Simulation summary

HSE06 hybrid DFT gives RbNa2HoBr6 in C2 (remark: 4f levels left out) a calculated band gap of 5.87 eV.

HSE06 hybrid DFT predicts that Ga2BaGeSe6 in P1, triclinic has a calculated least direct gap of 2.86 eV. Measurements on Ga2BaGeSe6 (R3) find a band gap of 2.38 eV.

phonons alone in PBEsol, at 300 K, with spin-orbit coupling predicts that Hf6C in P-3m1, trigonal has a phonon-limited resistivity at 300 K, with spin-orbit coupling of 42.42 μΩ cm and a mean free path of electrons at 300 K, with spin-orbit coupling of 4.5 nm.

r2SCAN meta-GGA predicts that the (100) facet of ZnGeAsP in I2_12_12_1, orthorhombic has a surface energy of 0.87 J/m².

r2SCAN meta-GGA gives PaGaMn2O6 in R3, rhombohedral a largest longitudinal piezoelectric strain coefficient of 14.5 pC/N, a largest longitudinal piezoelectric stress coefficient of 1.70 C/m², a largest transverse coefficient e31,f of a clamped film of 0.78 C/m², a hydrostatic piezoelectric coefficient of 11.49 pC/N, a least principal strain coefficient in a field along the polar axis of 1.3 pC/N and a largest piezoelectric shear coefficient of 26.8 pC/N.

r2SCAN meta-GGA predicts that Ru3Ta2Y in P4/mmm, tetragonal has a magnetic moment of 0.00 μB per atom.

HSE06 hybrid DFT gives ZnCd2S3 in Imm2, orthorhombic a calculated band gap of 2.35 eV.

r2SCAN+rVV10 gives NiGeSb in P21/c a density of 7.88 g/cm³, an energy above competing phases of 43 meV/atom, a cohesive energy of 4.08 eV/atom and a states at Fermi level of 0.17 per eV per atom.

r2SCAN meta-GGA gives Y3Si2 in P4/mbm a density of 4.50 g/cm³, an energy above competing phases of 30 meV/atom, a cohesive energy of 5.13 eV/atom and a states at Fermi level of 0.50 per eV per atom.

HSE06, on the structure from r2SCAN+U gives Ba2NiO6H6 in P2_1/c, monoclinic an electronic permittivity of 2.99.

r2SCAN meta-GGA predicts that the (011) facet of BeHf3N in Cmcm, orthorhombic has a surface energy of 2.21 J/m².

r2SCAN+rVV10 gives GaZn2SrNaSi in Fmmm, orthorhombic a volume of 23.4 Å³ per atom.

Boltzmann equation in r2SCAN+rVV10 predicts that zinc blende MgSe has a share of the lattice thermal conductivity that is tunnelling between modes at 300 K by the Boltzmann equation in r2SCAN of 1.00 %, a ratio of the best direction's lattice thermal conductivity to the worst's at 300 K by the Boltzmann equation in r2SCAN of 1.00, a lattice thermal conductivity in its worst direction at 300 K by the Boltzmann equation in r2SCAN of 25.40 W/(m K), a mean width of the phonons, as a share of their frequency, at 300 K by the Boltzmann equation in r2SCAN of 0.70 % and a mean lattice thermal conductivity in r2SCAN with dispersion forces at 300 K of 25.4 W/(m K).

PBEsol+DMFT at 600 K with no U on the anions, paramagnetic, at long wavelengths predicts that Fe4Bi2O9 in Pbam, orthorhombic has a long-wave refractive index by DMFT of 2.19.

PBEsol, at 300 K with vibrations predicts that Ba2NiUO6 in Fm-3m has a volume at 300 K with vibrations by PBEsol of 14.23 Å³ per atom.

r2SCAN meta-GGA gives Sn2SrO5 in Cmce, orthorhombic a formation energy of -2.08 eV per atom.